In the lab, CdAs2 (I4122) shows a band gap of 1.0 eV (approximate value, crystalline). According to HSE06, tetragonal cadmium diarsenide (P4_32_12) has a theoretical direct band gap of 1.51 eV and a theoretical electronic band gap Eg with SOC included of 1.46 eV.
According to HSE06, Nd6OsO12 (R-3) (remark: 4f levels left out) has a theoretical direct band gap of 1.44 eV.
At the HSE06 level, tetragonal KNa2CuO2 (I4mm) shows a theoretical direct band gap of 3.72 eV.
At the r2SCAN+U level, triclinic vanadium(IV) sulfate (P1) shows a theoretical direct band gap of 0.91 eV.
At the HSE06+D3 level, tetragonal AgCuIn2Te4 (I-4) shows a theoretical direct band gap of 1.14 eV, a theoretical electronic band gap Eg with SOC included of 0.88 eV, a volumetric mass density of 6.18 g cm⁻³ and an E_compound − E_competing phases of 3 meV atom⁻¹.
At the HSE06 level, orthorhombic Cu2SiTe2S (Cmc2_1) shows a theoretical direct band gap of 1.12 eV and a theoretical electronic band gap Eg with SOC included of 0.94 eV.
In the lab, YCuTe2 (low-temperature trigonal, P-3m1) shows a band gap of 0.6 eV (ceramic). According to HSE06, monoclinic YCuTe2 (P2/m) has a theoretical direct band gap of 1.16 eV and a theoretical electronic band gap Eg with SOC included of 0.42 eV.
In the lab, CrTaO4 (alloy, P42/mnm) shows a band gap of 2.82 eV (UV-vis diffuse reflectance). According to HSE06, orthorhombic chromium tantalate (Cmmm) has a theoretical direct band gap of 2.73 eV, a volumetric mass density of 7.61 g cm⁻³ and an E_compound − E_competing phases of 25 meV atom⁻¹.
According to HSEsol, orthorhombic Sr2Zn3O5 (Amm2) has a theoretical direct band gap of 3.50 eV and a volumetric mass density of 5.29 g cm⁻³.
At the HSE06 level, CdInGaO4 (Cmcm) shows a theoretical direct band gap of 2.40 eV and a theoretical electronic band gap Eg with SOC included of 2.34 eV.
In experiments on TeO3 (R-3c), the density is 5.08 g/cm³ (288 to 298 K). According to HSE06, β-tellurium trioxide (spin polarisation off) has a theoretical direct band gap of 3.01 eV and a volumetric mass density of 6.32 g cm⁻³.
According to HSE06, orthorhombic Tl2Cu2SnTe4 (Fmm2) has a theoretical direct band gap of 0.93 eV.
According to HSE06, tetragonal AgBSe2 (I-42d) has a theoretical direct band gap of 2.65 eV, a theoretical electronic band gap Eg with SOC included of 2.60 eV, a volumetric mass density of 6.02 g cm⁻³ and an E_compound − E_competing phases of 48 meV atom⁻¹.
At the HSE06 level, rhombohedral NH4(HF)3F (R3c) shows a theoretical direct band gap of 9.86 eV.
According to HSE06, triclinic Cs8K8Pb15RhCl48 (P-1) has a theoretical direct band gap of 2.25 eV.
At the HSE06 level, monoclinic SrGa4O7 (C2/c) shows a theoretical direct band gap of 4.41 eV.